Calculated properties

Calculations on MnIF7 in P4/nmm, #129 with r2SCAN meta-GGA yield a density of 4.07 g/cm³ and a cohesive energy of 3.18 eV/atom. With PBEsol against the same mixture, we obtain for the hafnium sulfide Hf9S in P-6m2, #187 (compare: mixture) an energy in PBEsol above the mixture of its competing phases of 24 meV per atom. Calculations on the cesium antimonide Cs3Sb7 in R3, #146 with HSEsol yield a calculated band gap of 1.16 eV. Calculations on AgAlO2 in Pna21 with HSE06 hybrid DFT yield a calculated band gap of 2.40 eV. When AgAlO2 (Pna21) is measured, the band gap is 2.83 eV. With r2SCAN meta-GGA, we obtain for the iron rhodium silicide Fe2RhSi in P4_2/mmc, #131 a volume of 12.1 Å³/atom. With GGA-PBE, we obtain for the potassium lithium telluride KLi2Te2 in I4/mmm, #139 a volume of 28.5 Å³/atom. Calculations on CuS2 in Pa-3 with r2SCAN meta-GGA yield a volume of 16.1 Å³/atom. In the lab, it shows a volume of 16.17 Å³/atom (diffraction). With r²SCAN+U+rVV10, we obtain for TlFe2OCl5 in P4/mbm, #127 a density of 4.21 g/cm³ and an energy above competing phases of 114 meV/atom.